Simulation summary

We ran PET-OMAD-S+D3(BJ) (machine-learned potential) on AlB7N8 in Cm (pressurized to 4 GPa) and found that its volume is 8.3 Å3/atom.
When GeZr2O6 in Immm is calculated with r²SCAN, the computed direct gap Eg,dir is 1.512 eV.
We ran LDA on Ni4SiGe3 in Pm and found that its volume is 12.5 Å3/atom.
When stannite-type Cu2ZnSnS4 ([001] axis strained uniaxially by -2%) is calculated with PBE, the volume is 20.4 Å3/atom. Experiment gives unstrained Cu2ZnSnS4 (I-4) a volume of 20.02 Å³/atom (293 K, diffraction).
We ran GFN1-xTB (tight binding) on In3AlN4 in Pm (-1.5% equibiaxial strain in (100)) and found that its volume is 15.7 Å3/atom.
When 2H-SiC in P63mc (started as wurtzite) is calculated with SCAN, the computed E_gap is 2.65 eV. In the lab, it shows a band gap of 3.2 eV (2H).
We ran PBE+D3(BJ) on SnSSe in P2/m ([001] axis strained uniaxially by +1%) and found that its largest Se–ligand distance in the first coordination shell is 2.716 Å and its mean ε_trans is -0.310 %.
When PbBi6Te10 in R-3m is calculated with PBE+D3(BJ), the formation enthalpy is -0.25 eV per atom. Experiment gives PbBi6Te10 (R-3m) a formation enthalpy of -0.203 eV/atom (298 K).
When InGaN2 in P-4m2 (-3% biaxial strain in the (001) plane) is calculated with GFN1-xTB (tight binding), the lowest ω_opt(Γ) (< 0 if imaginary) is 101.7 cm-1.
When layered perovskite Sr2MoO4 in I4/mmm (+1.5% equibiaxial strain in (001)) is calculated with vdW-DF, the density of states N(E) averaged over approximately EF ± 0.2 eV is 0.437 states/eV per atom.
When low-temperature tetragonal Pr2NiO4 is calculated with PBE+U, the lattice parameter a is 5.573 Å and the c-axis lattice parameter is 12.29 Å. In experiments on it, a = 5.49, c = 12.17 Å (diffraction).
When La2PtAu in Amm2 (+1.2% [010]/[100] shear strain) is calculated with PET-MAD-S 1.6 (machine-learned potential), the energy difference ΔE with respect to the unstrained lattice is 0.434 meV per atom and the shearing stress is 0.340 GPa.
When 2H delafossite CuInO2 (-0.8% equibiaxial strain in (11-20)) is calculated with PBEsol, the energy difference ΔE with respect to the unstrained lattice is 1.628 meV per atom and the half-trace of the in-plane stress tensor (compression negative) is -2.189 GPa.
When WMoN in Imma is calculated with PET-OMat-S (machine-learned potential), the volume is 12.3 Å3/atom.
When Sc2O3 in R-3c is calculated with rigid-ion Morse (force field), the total energy with respect to the Pna21 structure is -77.08 meV per atom.
We ran rSCAN on Heusler Ni2MnSn (+1.6% equibiaxial strain in (111)) and found that its net magnetization is 1.10 μB/atom. Experimentally, unstrained Ni2MnSn (Heusler, Fm-3m) has a saturation moment per atom of 1.01 μB (10 K).
When FeP in Pnma (cell parameters taken from FeAs) is calculated with rSCAN, the net magnetization is 0.00 μB/atom.
We ran MACE-MPA-0 (machine-learned potential) on PdPt3Se3Te in Pm (cell parameters taken from PdPt3S3Te) (remark: without LO-TO splitting) and found that its maximum zone-center phonon frequency (no LO-TO splitting) is 311 cm-1.
We ran PBE on LiBiTe2 in R-3m and found that its volume is 30.0 Å3/atom.
When CdZnSc4O8 in F-43m (on the lattice of CdZnIn4O8) is calculated with PBEsol (remark: doubtful), the harmonic mean of the directional hole effective masses is 0.904 m_e.
We ran PBEsol on PtRhAl4 in P4/mmm and found that its lattice parameter a is 4.283 Å, its c-axis lattice parameter is 5.552 Å, its theoretical density is 6.618 g/cm^3, its average distance from each atom to its closest neighbor is 2.543 Å, its shortest center-to-vertex distance in the Pt coordination polyhedron is 2.567 Å and its largest Pt–ligand distance in the first coordination shell is 2.776 Å.
We ran GW (G0W0@PBE) on MgCd2SeTe2 in P3m1 ([1-100] axis strained uniaxially by -2.4%) and found that its computed direct gap Eg,dir is 1.530 eV.
When Sn5Ge5Si6 in Cm (+2.25% biaxial strain in the (001) plane) is calculated with PET-OMat-S (machine-learned potential), the volume is 26.8 Å3/atom.
When B2 MgAg in Pm-3m is calculated with EAM (force field) (remark: without LO-TO splitting), the maximum zone-center phonon frequency (no LO-TO splitting) is 236 cm-1.
We ran PBE on CaMgF4 in Cmmm ([100] axis strained uniaxially by +2.4%) (remark: without LO-TO splitting) and found that its maximum zone-center phonon frequency (no LO-TO splitting) is 449 cm-1.
When Sc3Tl in Pm-3m is calculated with r²SCAN, the density of states N(E) averaged over approximately EF ± 0.2 eV is 1.957 states/eV per atom, the average vF is 1.616 10⁵ m/s, the polycrystalline shear modulus in the Voigt-Reuss-Hill approximation is 27.11 GPa, the isotropic Young's modulus in the Voigt–Reuss–Hill (VRH) scheme is 71.26 GPa, the elastic modulus C11 is 89.94 GPa and the elastic modulus C12 is 51.02 GPa.
We ran PBEsol on AlTaO4 in Pc and found that its minimum nearest-neighbour distance for Al is 1.821 Å.
When GeSi2 in Cm (+0.75% uniaxial strain along [001]) is calculated with PET-OMat-S (machine-learned potential), the energy difference ΔE with respect to the unstrained lattice is 0.449 meV per atom and the applied uniaxial stress (σ > 0 for tension) is 0.902 GPa.
We ran PET-OMat-S (machine-learned potential) on Au2AlPbO4 in P-6m2 (+2% equibiaxial strain in (0001)) and found that its volume is 14.6 Å3/atom.
We ran r²SCAN on Pt3PdGe2Si2 in Pm (+1.5% equibiaxial strain in (010)) and found that its lattice parameter a is 5.759 Å, its unit-cell parameter b is 3.568 Å, its c-axis lattice parameter is 6.203 Å, its theoretical density is 11.63 g/cm^3, its average distance from each atom to its closest neighbor is 2.454 Å and its shortest center-to-vertex distance in the Pt coordination polyhedron is 2.403 Å.
When wurtzite AlP (+1.12% [11-20]/[0001] shear strain) is calculated with PBEsol (remark: without LO-TO splitting), the maximum zone-center phonon frequency (no LO-TO splitting) is 433 cm-1.
We ran PBE on FeCo3B4 in Pm and found that its volume is 7.8 Å3/atom.